- monoclinic C2 Cu1 N2 Se2 in No. 12, under 2 GPa pressure: rVV10 (remark: doubtful) density of states within about 0.2 eV of the Fermi level 0.351 states/eV per atom, largest spin moment on one atom 0.000 μB
- α-Sr₂CrO₄ in No. 139, uud spin arrangement: PBEsol lattice constant a 3.747 Å, lattice constant c 12.53 Å, density 5.499 g/cm³, mean distance to the nearest neighbour 2.069 Å [experimental value: Sr2CrO4 (I4/mmm): a = 3.819, c = 12.505 Å (powder XRD)]
- MnFe3PtCo in Pmm2: PET-OMat-S (machine-learned potential) lowest optical phonon at the zone centre (negative if imaginary) 92.39 cm⁻¹
- monoclinic Ge2 Mo1 Si2 W1 in No. 12, under 2.5 GPa pressure: PBEsol+DMFT largest lasting moment of a d shell in the paramagnet 0.017 μB, largest instantaneous moment of a d shell 1.687 μB, mass enhancement of the quasiparticles 1.034
- PtAlIn in P4/nmm: HSE12+SOC calculated band gap 0.00 eV
- rock-salt YSe: r2SCAN density of states within about 0.2 eV of the Fermi level 0.488 states/eV per atom, mean Fermi velocity 8.616 10⁵ m/s, shear modulus (Hill average) 36.68 GPa, Young's modulus (Hill average) 96.22 GPa, elastic constant C11 209.5 GPa, elastic constant C12 22.86 GPa
- tetragonal Co1 Ni1 Ti2 in No. 139: r2SCAN bulk modulus 166 GPa
- cubic Bi1 P3 Y4 in No. 221: vdW-DF2 bulk modulus 70 GPa
- tetragonal Al4 N3 Sb1 in No. 115: PBEsol density of states within about 0.2 eV of the Fermi level 0.350 states/eV per atom
- rhombohedral C3 Si1 Sn4 in No. 160: BEEF-vdW density of states within about 0.2 eV of the Fermi level 0.342 states/eV per atom
- triclinic Nb3 Ta10 in No. 2, under 6 GPa pressure: r2SCAN longest distance from Nb to its first shell of neighbours 2.842 Å, change in volume -2.884 %
- tetragonal Cr1 O6 Sr2 Ta1 in No. 127: LDA+U (remark: not the ground state) largest spin moment on one atom 2.743 μB
- trigonal Ba1 H6 Mg1 Sr1 in No. 156: HSE06 calculated band gap 3.83 eV
- hexagonal Ag1 In3 Ir2 Y3 in No. 189, under 2 GPa pressure: optB88-vdW density of states within about 0.2 eV of the Fermi level 0.659 states/eV per atom
- tetragonal Fe2 Mg4 Rh8 Ta1 Zr1 in No. 139: PBEsol volume 14.6 Å³/atom
- hexagonal Ca1 Ni1 Si2 in No. 194: TM formation energy -0.62 eV/atom
- rhombohedral F6 Ni1 Pt1 in No. 148: HSE06 volume 12.6 Å³/atom [experimental value: volume = 12.00 Å³/atom (diffraction)]
- Lu2GeBr2 in P-3m1: PET-OMAD-S+D3(BJ) (machine-learned potential) (remark: without LO-TO splitting) highest zone-center phonon 218 cm-1
- rhombohedral Cl6 In1 K1 Ti1 Tl1 in No. 146: HSE06 magnetic moment 0.10 μB/atom
- monoclinic Fe2 N3 Na1 Sr2 in No. 15, [100] axis strained uniaxially by -1.5%: r2SCAN electron effective mass 1.45 m_e
- monoclinic Cd1 I2 O2 Sn2 in No. 12: rev-vdW-DF2 formation energy -1.16 eV/atom
- orthorhombic Ag2 Cu1 In1 S4 in No. 39: N12 (remark: doubtful: it includes the strain energy of another functional's geometry) energy relative to the I-4 order 5.540 meV/atom
- monoclinic Ca2 N3 P1 Sn1 Ti1 in No. 6, -1.2% (001) biaxial strain: HSE06 lattice constant a 6.081 Å, lattice constant b 3.249 Å, lattice constant c 6.335 Å, density 4.541 g/cm³, mean distance to the nearest neighbour 2.175 Å, shortest distance from Ca to its first shell of neighbours 2.391 Å
- orthorhombic Hf3 Si4 Ta3 in No. 38, [100] axis strained uniaxially by +2%: PET-OMAD-S (machine-learned potential) energy relative to the unstrained cell 3.124 meV/atom, uniaxial stress, positive in tension 2.822 GPa
- Na2ScCrSe4 in P2/m, spins 120° spiral: HSE06 largest spin moment on one atom 3.118 μB, energy relative to the parallel start 17.40 meV per Cr atom
- rhombohedral Al4 Mn1 Pd2 in No. 166, FM: r2SCAN density of states within about 0.4 eV of the Fermi level 0.440 states/eV per atom, spin polarisation near the Fermi level -27.49 %, largest spin moment on one atom 3.296 μB
- orthorhombic Fe5 Ni1 Pd1 Pt1 in No. 38, +0.5% (001) biaxial strain: EAM (force field) volume 12.2 Å³/atom
- Li2GeF6 in P321: SCAN (remark: doubtful) hole mass (harmonic mean over directions) 5.579 m_e
- monoclinic C3 Lu2 Mo2 in No. 12, +1.5% (001) biaxial strain: PET-OMat-S (machine-learned potential) volume 14.5 Å³/atom
- Sr2MgCl6 in C2/m: r2SCAN+D3(BJ) formation energy -2.61 eV/atom
- rhombohedral Cd3 Mg1 Se3 Te1 in No. 160: MACE-MPA-0 (machine-learned potential) volume 31.1 Å³/atom
- monoclinic Al5 As2 N3 in No. 5: MACE-MPA-0+D3(BJ) (machine-learned potential) bulk modulus 144 GPa